DFT results

NiPtAl<sub>12</sub> [P-1] by N12-SX => theoretical bandgap 0.0 eV
SrCu<sub>2</sub>SnSb<sub>2</sub> [P-3m1] by PET-MAD-S 1.6 (machine-learned potential) (remark: without LO-TO splitting) => highest optical phonon frequency at Γ 192 cm^-1
CsMnBr<sub>3</sub> [P6<sub>3</sub>/mmc] by PET-OMat-S (machine-learned potential) (remark: not the ground state) => atomic volume 35 Å3/atom; vs observed: volume = 32.76 Å³/atom (diffraction)
Ca<sub>2</sub>TlGaN<sub>2</sub> [P4mm] by GGA-PBEsol (remark: doubtful: the k-mesh, or the interpolation on it, may be too coarse) => electronic DOS in a window of about ±0.2 eV centered on the Fermi energy 0.133 states/eV per atom
AgNiF<sub>4</sub> [P2<sub>1</sub>/c], udud magnetic order by r²SCAN => electronic DOS in a window of about ±0.4 eV centered on the Fermi energy 0.627 states/eV per atom, maximum local spin moment 1.685 μB, energy relative to the FM-initialized state 51.41 meV per Ni atom
famatinite-type In3GaAs4 [I-42m], -3% uniaxial strain along [001] by r²SCAN => theoretical minimum direct band gap 0.171 eV; vs observed: unstrained In3GaAs4 (alloy, F-43m): band gap = 0.57 eV (13 K, photoluminescence)
Al<sub>4</sub>GeSb<sub>2</sub>Se [I-42m], keeping the Ga<sub>4</sub>GeSb<sub>2</sub>Se lattice by DFT-LDA => theoretical minimum direct band gap 0.694 eV
CsCuSe [P6<sub>3</sub>/mmc] by PET-MAD-S 1.6 (machine-learned potential) (remark: without LO-TO splitting) => highest optical phonon frequency at Γ 175 cm^-1
TiSnTaS<sub>6</sub> [R3], ε<sub>biax</sub> = -0.8% in the (0001) plane by HSE06+D3(BJ) => atomic volume 20 Å3/atom
Cs3TeO3F3 [R3] by GGA-PBEsol (remark: doubtful) => hole eff. mass (directional harmonic avg.) 9.188 m₀
ZnWO<sub>4</sub> [I4<sub>1</sub>/a] by HSE => atomic volume 12 Å3/atom; vs observed: ZnWO4 (P2/c): volume = 11.03 Å³/atom (diffraction)
NbCu<sub>2</sub>CoAl<sub>2</sub> [Pmma], keeping the NbRu<sub>2</sub>CoAl<sub>2</sub> lattice by r²SCAN => average nearest-neighbor distance ⟨d<sub>NN</sub>⟩ 2.518 Å, average of the 14 shortest interatomic distances from the Cu site 2.824 Å